Simulation summary

cubic LaFeO3 (Pm-3m)
functional: DFT-PBEsol
remark: doubtful
V/N: 11.0 A^3/atom
experimental value: LaFeO3 (Pnma): volume = 12.11 Å³/atom (diffraction)

wurtzite-stannite Cu2ZnGeS4 (Pmn21), -1.6% uniaxial strain along [010]
functional: MACE-MPA-0+D3(BJ) (machine-learned potential)
V/N: 18.3 A^3/atom

trigonal VSn2Pt2Se10 (P-3m1)
functional: rev-vdW-DF2
V/N: 22.8 A^3/atom

tetragonal Nb5Mn4Ru (P4/mmm)
functional: DFT (LDA)
V/N: 13.9 A^3/atom